First-principles data

1. lithium cobalt oxide (Pnma): r2SCAN modulus of elasticity in shear 130 GPa, Young's modulus of elasticity 319 GPa [lab value: LiCoO2 (R-3m): shear modulus 80 GPa (pulse-echo ultrasound), Young's modulus 198 GPa (pulse-echo ultrasound)]
2. Al₃Fe₃Mn₂ (C2/m): r2SCAN highest magnetic moment on any atom 2.89 μB, magnetisation μ_0M 1.45 T, spin polarization ratio at the Fermi energy (absolute value) 35 %, energy change from FM to the most stable non-FM ordering 47 meV per magnetic atom
3. AlGe₂LaO₉Sr₂ (P3m1), element: Al, hole: whole: r²SCAN, with a whole hole Al K-edge E_0 (first inflection, FCH) 1565.7 eV, energy of the first absorption maximum at the aluminum K edge in the full-core-hole (FCH) approximation 1566.2 eV, cross-section σ at the first aluminum K-edge NEXAFS peak with a full 1s hole 0.173 Mb, position of the aluminum K-edge absorption maximum in the full core-hole (FCH) approximation 1570.1 eV
4. Al₂As₅CuSi₂ (C2): a fit to the RPA's screening (on r²SCAN's bands) screening wavenumber 1.20 Å⁻¹